We ran DFT-PBE on ScInO3 (R3c) and found that its mean electron effective mass is 0.39 electron masses. When orthorhombic Rb2CoAs2 (Cmcm, orthorhombic) is calculated with DFT-PBE, the net magnetic moment is 0.21 μB per atom. When a free-standing 2D crystal of TeMoO6 (+3% equibiaxial in-plane strain) is calculated with DFT-PBEsol (remark: doubtful), the work function is 7.70 eV. When trigonal GeSi2 (P-3m1, trigonal) ((0001) plane strained biaxially by +1%) is calculated with DFT-PBEsol, the computed smallest direct gap is 0.972 eV. When MoSSe (P-6m2) (+3% biaxial strain in the (0001) plane) is calculated with PBE+D3(BJ), the volume is 19.4 Å³ per atom. We ran DFT (r2SCAN) on tetragonal KCdSb (P4/nmm, tetragonal) (remark: doubtful) and found that its lowest optical phonon at the zone centre (negative if imaginary) is 26.60 cm⁻¹. We ran PET-MAD-S 1.6+D3(BJ) (machine-learned potential) on cubic perovskite caesium calcium chloride (Pm-3m, cubic) ((110) plane strained biaxially by +3%) and found that its volume is 32.2 Å³ per atom. We ran DFT (r2SCAN) on Hg2SSe (P-4m2) and found that its density is 7.624 g/cm³, its mean distance to the nearest neighbour is 2.606 Å, its lattice constant a is 4.287 Å, its lattice constant c is 6.069 Å and its mean distance from the Hg site to its 4 nearest neighbours is 2.627 Å. When trigonal Hf2S2TeSe (P3m1, trigonal) is calculated with PBE+D3(BJ), the formation energy is -1.37 eV per atom. We ran MACE-MPA-0+D3(BJ) (machine-learned potential) on trigonal GeSSe (P3m1, trigonal) and found that its shear modulus (Hill average) is 18.82 GPa, its Young's modulus (Hill average) is 49.36 GPa, its elastic constant C11 is 127.4 GPa, its elastic constant C12 is 53.94 GPa, its elastic constant C13 is 13.73 GPa and its elastic constant C33 is 44.82 GPa. We ran DFT-PBE on tetragonal barium ferroniobate (P4/mmm, tetragonal) (ferromagnetic configuration) and found that its formation energy is -2.53 eV per atom. When monoclinic Sn2Ge2SSe3 (Pm, monoclinic) (at p = 3 GPa) is calculated with WC, the computed band gap is 0.27 eV. When orthorhombic BaPbSn2O6 (Pmm2, orthorhombic) is calculated with B3LYP, the computed smallest direct gap is 3.250 eV. When tetragonal In5AlP6 (P-4m2, tetragonal) is calculated with LAK, the mean electron effective mass is 0.13 electron masses. When monoclinic zirconium orthogermanate (P21/m, monoclinic) (at p = 6 GPa) is calculated with DFT-PBE, the computed smallest direct gap is 3.853 eV. We ran DFT-PBEsol on tetragonal magnesium ferrite (I41/amd, tetragonal) (uniaxial ε_[100] = -2.4%, ε⊥ = 0) and found that its net magnetic moment is 0.01 μB per atom. In experiments on unstrained MgFe2O4 (spinel, Fd-3m), the saturation moment per atom is 0.157 μB. When monoclinic CoNiSi4 (C2/m, monoclinic) ((001) plane strained biaxially by -0.8%) is calculated with DFT-PBEsol, the longest distance from Ni to its first shell of neighbours is 2.340 Å and the strain normal to the (001) plane is 0.853 %. When B2 common salt (Pm-3m, cubic) is calculated with HSE06@PBE, the computed band gap is 5.22 eV. As measured, NaCl (Fm-3m) has a band gap of 8.8 eV (single crystal, approximate, from Wannier-Mott exciton series limit). When CuAu-ordered InGaSb2 (P-4m2) (-0.5% biaxial strain in the (001) plane) is calculated with PBE+D3(BJ), the energy relative to the unstrained cell is 0.355 meV/atom and the mean in-plane stress, positive in tension is -0.335 GPa. We ran DFT-PBE on cubic barium metatitanate (optimization started from an orthorhombic Pmmm cell) and found that its formation energy is -3.07 eV per atom. Experiment gives BaTiO3 (α) a formation enthalpy of -1651.8 kJ/mol (298 K). When rhombohedral elemental antimony (R-3m, rhombohedral) (initial space group P21/m) is calculated with PBE+D3(BJ), the volume is 28.7 Å³ per atom. In experiments on Sb (Pm-3m), the volume is 31.55 Å³/atom (diffraction). When Pd (Fm-3m) (-1% biaxial strain in the (001) plane) is calculated with LAK, the volume is 16.3 Å³ per atom. Experimentally, unstrained Pd (Fm-3m) has a volume of 14.71 Å³/atom (diffraction). We ran rSCAN on orthorhombic Ta2NbSi6 (C222, orthorhombic) (under biaxial strain of +2% in the (001) plane, other dimensions fixed) and found that its density of states within about 0.2 eV of the Fermi level is 0.309 states/eV per atom. When orthorhombic In3Ga2Sb3As2 (Imm2, orthorhombic) is calculated with PET-OMAD-S (machine-learned potential) (remark: without LO-TO splitting), the highest zone-center phonon frequency is 222 cm⁻¹.